{"formula": "Sn2Si4CGe5", "sg": "Cm, no. 8", "case": "external pressure of 6 GPa", "xc": "DFT-r2SCAN", "V/N [Å3/atom]": 20}
{"formula": "TiCdCu2Te4", "sg": "I-42m, no. 121", "xc": "WC", "calculated smallest valence-to-conduction band gap at the same k-point [eV]": 0.387}
{"formula": "CsSbF6", "sg": "R-3, no. 148", "xc": "PBE0@PBE", "calculated smallest valence-to-conduction band gap at the same k-point [eV]": 8.445}
{"formula": "MgPbLi2P2O8", "sg": "P-3, no. 147", "case": "uniaxial strain ∥ [11-20]: -1.6%", "xc": "DFT (LDA)", "calculated band gap [eV]": 4.7}
{"formula": "GeZr2SiO8", "sg": "Imm2", "xc": "AM05", "calculated band gap [eV]": 2.0}
{"formula": "cubic WO3", "case": "uniaxial strain ∥ [111]: +1.5%", "xc": "PET-MAD-S 1.6 (machine-learned potential)", "V/N [Å3/atom]": 14, "experimental value": "unstrained WO3 (P21/c): volume 13.22 Å³/atom (diffraction)"}
{"formula": "Nb4S3Se5", "sg": "P3m1", "case": "+3% biaxial strain in the (0001) plane", "xc": "GFN1-xTB (tight binding)", "remark": "doubtful: the average over energy may be far from the value at the Fermi level itself, and can even change the other way", "electronic DOS in a window of about ±0.4 eV centered on the Fermi energy [states/eV per atom]": 1.067}
{"formula": "Ru2TaTi", "sg": "P4/mmm, no. 123", "case": "+4.5% [100]/[001] shear strain", "xc": "DFT-PBEsol", "mean distance to the closest neighbouring atom [angstrom]": 2.620, "shortest bond length from Ru to its first coordination sphere [angstrom]": 2.603, "maximum distance from Ru to its first-shell neighbors [angstrom]": 3.265}
{"formula": "TiTaSi2", "sg": "Pmmm, no. 47", "xc": "DFT-PBE", "transverse acoustic velocity v_T in polycrystalline form [km/s]": 3.074, "Θ_D (elastic) [K]": 411.7}
{"formula": "Pt2TaS4Se2", "sg": "P-3m1, no. 164", "xc": "PBE+D3(BJ)", "V/N [Å3/atom]": 19}
{"formula": "HInO2", "sg": "Pmn2_1, no. 31", "case": "(001) biaxial strain, ε = -2.4%", "xc": "r2SCAN+D4", "remark": "doubtful", "hole effective mass (harmonic mean over directions) [m0]": 1.529}
{"formula": "InBiSb2Te6", "sg": "Cm, no. 8", "case": "uniaxial strain ∥ [010]: +1%", "xc": "PBE+D3(BJ)", "energy difference ΔE with respect to the unstrained lattice [meV atom⁻¹]": 0.439, "axial stress under uniaxial loading (tensile positive) [GPa]": 0.466}
{"formula": "AlGaY6C2", "sg": "P4/mmm, no. 123", "xc": "PET-OMat-S (machine-learned potential)", "wavenumber of the lowest-lying optical phonon at the Brillouin zone centre (negative if imaginary) [1/cm]": 75.87}
{"formula": "Al6NP2As3", "sg": "P3m1, no. 156", "xc": "PET-OMat-S (machine-learned potential)", "V/N [Å3/atom]": 20}
{"formula": "NbTaO4", "sg": "Cmmm, no. 65", "case": "external pressure of 5 GPa", "xc": "MACE-MPA-0 (machine-learned potential)", "V/N [Å3/atom]": 12}
{"formula": "CoFe2Ru", "sg": "P4/mmm, no. 123", "xc": "MACE-MPA-0 (machine-learned potential)", "G_H [GPa]": 85.88, "Hill-averaged Young's modulus [GPa]": 224.5, "C11 [GPa]": 255.6, "C12 [GPa]": 162.8, "C13 [GPa]": 166.3, "C33 [GPa]": 243.2}
{"formula": "B2 RuZr", "case": "external pressure of 8 GPa", "xc": "DFT-PBEsol", "electronic DOS in a window of about ±0.2 eV centered on the Fermi energy [states/eV per atom]": 0.294, "T_m [K]": 2608, "experimental value": "RuZr (Pm-3m) at ambient pressure: melting point 2403 K"}
{"formula": "MoTaHfC3", "sg": "C2/c, no. 15", "xc": "DFT-PBE", "V/N [Å3/atom]": 11}
{"formula": "Al3CoIr4", "sg": "P3m1, no. 156", "xc": "DFT-PBEsol", "mass density [g/cm3]": 13.93, "mean distance to the closest neighbouring atom [angstrom]": 2.532, "unit-cell parameter a [angstrom]": 2.774, "cell length c [angstrom]": 16.25, "mean distance between the iridium site and the 12 closest atoms [angstrom]": 2.702}
{"formula": "MoSSe", "sg": "P6_3mc, no. 186", "case": "uniaxial strain ∥ [1-100]: +1.6%", "xc": "GFN1-xTB (tight binding)", "remark": "doubtful: it relaxed to a cell whose proportions differ from the given one's by over 8%", "V/N [Å3/atom]": 19}
{"formula": "MgZn3S2Se2", "sg": "Cm", "xc": "DFT-PBEsol", "V/N [Å3/atom]": 22}
{"formula": "anatase TiO2", "sg": "I41/amd", "xc": "LDA (VWN)", "effective mass of electrons [m0]": 0.55, "experimental value": "electron mass 1 m_e (anatase, single crystal)"}
{"formula": "Sn2AgLaO6", "sg": "P4/mmm, no. 123", "case": "external pressure of 8 GPa", "xc": "DFT-PBE", "remark": "doubtful", "calculated band gap [eV]": 1.6}
{"formula": "Ni2PtPd", "sg": "P2/m, no. 10", "case": "using the CoPtNi2 cell parameters", "xc": "DFT-PBEsol", "net magnetic moment μ [μB/atom]": 0.5}